Computed values

tetragonal Ba2Hf2N3F3 [P4mm]; r²SCAN; theoretical band gap E_g: 0.0 eV
monoclinic WMoO6 [P2_1]; SCAN; theoretical band gap E_g: 1.7 eV
monoclinic YScSi2O7 [C2], +0.75% equibiaxial strain in (001); PBE; theoretical band gap E_g: 4.6 eV
orthorhombic PtGe2 [Pnnm]; WC; theoretical band gap E_g: 0.0 eV [experiment: band gap = 0 eV (metallic, no gap)]
hexagonal GaN, uniaxial strain ε = -0.5% along [11-20]; HSE06@PBE; theoretical band gap E_g: 2.9 eV [experiment: unstrained GaN (P63mc): band gap = 3.39 eV (300 K)]
cubic AgI [Fm-3m]; HSE06@PBE; theoretical band gap E_g: 1.4 eV [experiment: AgI (wurtzite, P63mc): band gap = 2.8 eV (300 K)]
orthorhombic KLaZr2O6 [Amm2]; LAK; theoretical band gap E_g: 3.9 eV
fcc Th, initially I4/mmm; PBEsol; theoretical band gap E_g: 0.0 eV [experiment: band gap = 0 eV (a metal, no gap)]
orthorhombic IrPt2 [Immm]; r²SCAN; theoretical band gap E_g: 0.0 eV
monoclinic W2Mo2S7Se [Cm], +2.4% equibiaxial strain in (100); PBE+D3(BJ); theoretical band gap E_g: 0.6 eV
tetragonal LiBiS2 [P4/mmm]; LDA (VWN); theoretical band gap E_g: 0.0 eV
Nb2RuCu [P4mm]; LDA; theoretical band gap E_g: 0.0 eV
tetragonal RuPt [P4/mmm], +1.6% equibiaxial strain in (001); r²SCAN; theoretical band gap E_g: 0.0 eV
rhombohedral Sb2Se2Te [R3m], +1% equibiaxial strain in (0001); HSE06@PBE (remark: doubtful: the step to a band edge, which was taken from another method's bands, may not hold here); theoretical band gap E_g: 0.2 eV
VNCl [Cmmm]; HSE06; theoretical band gap E_g: 0.0 eV
rhombohedral MgSnN2 [R3m], uniaxial strain ε = +3% along [0001]; HSE06; theoretical band gap E_g: 0.6 eV [experiment: unstrained MgSnN2 (alloy, Fm-3m): band gap = 2.3 eV]
NaBiS2 [R-3m]; HSE06@PBE; theoretical band gap E_g: 2.1 eV [experiment: NaBiS2 (alloy, Fm-3m): band gap = 1.4 eV (nanostructure, optical absorption)]
Co2GeSi [P21], +1.8% shear strain between [010] and [100]; r²SCAN; theoretical band gap E_g: 0.0 eV
GaNbO4 [P-4m2]; AM05; theoretical band gap E_g: 2.3 eV
rock-salt PbTe, under 1.5 GPa pressure; PBE0@PBE; theoretical band gap E_g: 1.4 eV [experiment: PbTe (Fm-3m) at ambient pressure: band gap = 0.3 eV (approximate)]
trigonal ZrSn4S10 [P-3m1], +1.6% equibiaxial strain in (0001); vdW-DF; theoretical band gap E_g: 1.0 eV
hcp Zn [P6_3/mmc], uniaxial strain ε = -1% along [0001]; r²SCAN; theoretical band gap E_g: 0.0 eV [experiment: unstrained Zn (P63/mmc): band gap = 0 eV (a metal, no gap)]
wurtzite BeS [P63mc], at 10 GPa; GW (G0W0@LDA); theoretical band gap E_g: 4.8 eV [experiment: BeS (F-43m) at ambient pressure: band gap = 5.5 eV]
tetragonal WSe3 [P-42_1m], (001) biaxial strain, ε_∥ = +1.6%, ε_⊥ = 0; PBE+D3(BJ); theoretical band gap E_g: 0.2 eV